First-principles data

Crystal, Symmetry, System, experiment, Method, Remark, Result
SnPdSe4, C2/m, -, -, vdW-DF2, -, lowest optical phonon at the zone centre (negative if imaginary) 72.14 cm⁻¹
V4WNb, F-43m, -, -, MACE-MPA-0 (machine-learned potential), without LO-TO splitting, highest zone-center phonon frequency 262 cm-1
ordered CoPSe0.5S0.5, P2_1, -, -, PET-OMat-S+D3(BJ) (machine-learned potential), -, shear modulus (Hill average) 120.9 GPa; Young's modulus (Hill average) 290.0 GPa; highest zone-centre vibration of the computed cell 454.4 cm⁻¹; energy of mixing from CoPS and CoPSe in the P213 structure 14.89 meV/atom; Poisson's ratio (Hill average) 0.199; longitudinal speed of sound in a polycrystal 7.326 km/s
ordered Cs1.5Na0.5MoO4, P-3m1, -, "a = 6.344, c = 8.219 Å (powder, 295 K, X-ray diffraction)", HSE06, -, lattice constant a 6.407 Å; lattice constant c 8.289 Å; density 4.178 g/cm³; mean distance to the nearest neighbour 2.091 Å; mean distance from Mo to its 4 nearest neighbours 1.759 Å
LaGe2NbO8, I-4m2, -, -, PBEsol, doubtful, mean electron effective mass 2.45 m_e
PdAg3, Pm-3m, -, -, r2SCAN+SOC, doubtful, density of states within about 0.2 eV of the Fermi level 0.250 states/eV per atom
WPtCd, P4/nmm, +1.5% biaxial strain in the (001) plane, -, LAK, -, density of states within about 0.2 eV of the Fermi level 0.478 states/eV per atom
Ba6Se3TeS2, C2/m, -2% (001) biaxial strain, -, r2SCAN, -, computed smallest direct gap 2.128 eV
Al6NiCo3Ti2, I4mm, at 3 GPa, -, HSE06, -, computed band gap 0.00 eV
hexagonal-diamond Ge, P63/mmc, -, -, SevenNet-l3i5 (machine-learned potential), -, lowest optical phonon at the zone centre (negative if imaginary) 65.76 cm⁻¹
In3ZnBa, I-4m2, -, -, WC, -, density of states within about 0.2 eV of the Fermi level 0.362 states/eV per atom
ordered Ba0.5Sr0.5CaSn, Pmn2_1, -, -, GLLB-SC, -, mean electron effective mass 0.26 m_e
ordered In2Si0.5Ge1.5O7, P1, -, -, HSE06, -, computed band gap 3.97 eV
PbRh4La4Si3, I4mm, -, -, OFR2, -, density of states within about 0.4 eV of the Fermi level 0.905 states/eV per atom
NiB4, R-3m, -2% (0001) biaxial strain, -, SG4, -, volume 7.0 Å³/atom
ordered YIn0.5Al0.5N2, P3m1, -, -, rSCAN, doubtful: it includes the strain energy of another functional's geometry, formation energy -1.14 eV/atom
LaBN2, R-3m, -0.75% (10-10) biaxial strain, -, PBEsol, -, "energy relative to the unstrained cell 1.145 meV/atom; mean in-plane stress, positive in tension -1.450 GPa"
D022 Ni3Ta, I4/mmm, -, -, LDA+SOC, -, density of states within about 0.2 eV of the Fermi level 0.378 states/eV per atom; mean Fermi velocity 4.327 10⁵ m/s
ZnK2Cs2P2, R-3m, -, -, HSE06, -, lattice constant a 6.056 Å; lattice constant c 25.94 Å; density 2.850 g/cm³; mean distance to the nearest neighbour 2.888 Å; mean distance from P to its nearest neighbour 2.217 Å
InNiPd, P4/nmm, -, -, HSE06, -, formation energy -0.30 eV/atom
Pd3B, P6_322, -, "Pd3B (Pnma): band gap = 0 eV (metallic, no gap)", HSE06, -, computed band gap 0.00 eV
InVTiHfC, Pmmm, -, -, vdW-DF2, -, density of states within about 0.4 eV of the Fermi level 0.818 states/eV per atom
LaSbO4, I4_1/a, -, -, r2SCAN, -, lowest optical phonon at the zone centre (negative if imaginary) 85.10 cm⁻¹; mean electronic relative permittivity 4.033; long-wavelength refractive index (mean over directions) 2.008; birefringence (extraordinary less ordinary index) -0.021
TlK2I3, Immm, -, -, r2SCAN, -, computed band gap 3.74 eV